Q: What does r²SCAN give for YFe₆Ga₆ [Immm]?
A: The net magnetic moment μ is 1.01 μ_B/atom.
As measured, YFe6Ga6 (alloy, I4/mmm) has a saturation moment per atom of 0.6615 μB (magnetization).

Q: What does r2SCAN+U give for Ni₅(PO₄)₄ [P1̄]?
A: The net magnetic moment μ is 0.00 μ_B/atom.

Q: What does r2SCAN+rVV10 give for NaC₂H₃N₄·2H₂O [Pnma]?
A: The net magnetic moment μ is 0.00 μ_B/atom.

Task: estimate the r2SCAN+rVV10 result for emplectite (BiCuS₂).
Answer: net magnetic moment μ 0.00 μ_B/atom

Q: What does r²SCAN give for LaPtGe [I4₁md]?
A: The net magnetic moment μ is 0.00 μ_B/atom.

Task: estimate the r²SCAN result for SrAu₃Ga₄ [P4/mmm].
Answer: net magnetic moment μ 0.00 μ_B/atom

Q: What does r2SCAN+U give for LiFeMoO₄Cl [P2₁/m]?
A: The net magnetic moment μ is 0.00 μ_B/atom.

Q: What does r2SCAN+rVV10 give for Y5Ge6 [Cmcm]?
A: The net magnetic moment μ is 0.00 μ_B/atom.

Q: What does r²SCAN give for La3Se4 [I-43d]?
A: The net magnetic moment μ is 0.00 μ_B/atom.

Q: What does r²SCAN give for SrCu₂S₂ [P3̄m1]?
A: The net magnetic moment μ is 0.00 μ_B/atom.

Task: estimate the r²SCAN result for MnPtSb [F4̄3m].
Answer: net magnetic moment μ 1.39 μ_B/atom
Experimentally, it has a saturation moment per atom of 1.3 μB (C1b, approximate value).

Q: What does r²SCAN give for CrB-type YSi [Cmcm]?
A: The net magnetic moment μ is 0.00 μ_B/atom.

Task: estimate the r²SCAN result for Ba2CuGeSi2 [Fmmm].
Answer: net magnetic moment μ 0.00 μ_B/atom

Q: What does r²SCAN give for FeAl₆Sn₂ [P6̄2m]?
A: The net magnetic moment μ is 0.00 μ_B/atom.

Task: estimate the r²SCAN result for Ca2NiIrO6 [P21/c].
Answer: net magnetic moment μ 0.00 μ_B/atom

Task: estimate the r²SCAN result for Ti₂MoCd [P4/mmm].
Answer: net magnetic moment μ 0.00 μ_B/atom

Task: estimate the r²SCAN result for Sc2Ni12P7 [P-6].
Answer: net magnetic moment μ 0.00 μ_B/atom

Q: What does r2SCAN+U+rVV10 give for Fe₁₁O₁₂ [P1̄]?
A: The net magnetic moment μ is 0.00 μ_B/atom.

Q: What does r2SCAN+rVV10 give for Li₂AuBi [F4̄3m]?
A: The net magnetic moment μ is 0.00 μ_B/atom.

Q: What does r²SCAN give for LaNi₅P₃ [Cmcm]?
A: The net magnetic moment μ is 0.00 μ_B/atom.

Q: What does r2SCAN+rVV10 give for SiF₄ [I4̄3m]?
A: The net magnetic moment μ is 0.00 μ_B/atom.

Task: estimate the r²SCAN result for LiZnPS₄ [I4̄].
Answer: net magnetic moment μ 0.00 μ_B/atom

Task: estimate the PBEsol result for digenite (Cu₉S₅).
Answer: net magnetic moment μ 0.00 μ_B/atom

Task: estimate the r²SCAN result for BaPt₃Si [P4mm].
Answer: net magnetic moment μ 0.00 μ_B/atom